Simulation summary

## ordered Ge1.5Si1.5N4 (R-3m)
rSCAN results
calculated smallest direct gap: 3.296 eV

## ordered Sn0.2Si0.8C (Imm2), (001) biaxial strain, ε∥ = +1%, ε⊥ = 0
mBJ results
calculated smallest direct gap: 1.763 eV

## wurtzite aluminum arsenide
DFT-HSE06 results
calculated smallest direct gap: 2.507 eV
experimental value: AlAs (zinc blende, F-43m): smallest direct gap 2.9 eV (photoresponse of surface barrier contact)

## β-quartz silica, strained +3% in shear between [11-20] and [1-100]
HSE06@PBE results
calculated smallest direct gap: 7.547 eV
experimental value: unstrained SiO2 (P42/mnm): optical gap 8.75 eV (single crystal, 290 K, optical absorption threshold)

## K2Zn6O7 (P42/mnm), -0.8% biaxial strain parallel to (001)
DFT-r2SCAN results
calculated smallest direct gap: 1.393 eV

## NaInTe2 (I4/mcm), at p = 1 GPa
PBE0 results
calculated smallest direct gap: 2.135 eV

## tetragonal BaO2 (I4/mmm), -1% biaxial strain in the (110) plane
HSE06@PBE results
calculated smallest direct gap: 3.937 eV

## NaNO2 (Imm2), +4.5% shear strain between [001] and [100]
GW (G0W0 from PBE) results
calculated smallest direct gap: 6.641 eV
experimental value: unstrained NaNO2 (Imm2): optical gap 3.14 eV (293 K)

## Sr2SnTiO6 (Pmm2)
revPBE results
calculated smallest direct gap: 2.513 eV

## YCl3 (yttrium chloride) (P63/m), uniaxial strain ε = -0.8% along [0001]
HSE06@PBE results
calculated smallest direct gap: 5.400 eV

## Au2GeS3 (Cc)
DFT-HSE06 results
calculated smallest direct gap: 0.848 eV

## zinc-blende copper(I) iodide
PBEsol+U results
calculated smallest direct gap: 1.720 eV
experimental value: band gap 3.12 eV